γ-GaSe, +0.8% [11̄00] uniaxial strain | mBEEF | computed VBM–CBM gap: 1.53 eV [experiment: unstrained GaSe (R3m): band gap 2.0 eV]
Au₅Ni (#123), constrained to the Pt₅Ni lattice | OFR2 | computed VBM–CBM gap: 0.00 eV
Mg₃ZnO₄ (#47) | DFT-HSE06 | computed VBM–CBM gap: 4.83 eV
Si₇C (#121), at a pressure of 2.5 GPa | DFT-r2SCAN | computed VBM–CBM gap: 0.56 eV